When cubic BaFCl [F4̄3m] (on the lattice of SrFCl) is calculated with PBE, the computed smallest valence-to-conduction band gap at the same k-point is 6.514 eV.

When monoclinic gallium aluminum oxide (GaAlO₃) [Cm] (+0.8% biaxial strain in the (001) plane) is calculated with HSE06@PBE, the computed smallest valence-to-conduction band gap at the same k-point is 4.752 eV. In the lab, GaAlO3 (alloy, R-3c) shows a band gap of 6.45 eV (film, XPS energy-loss onset).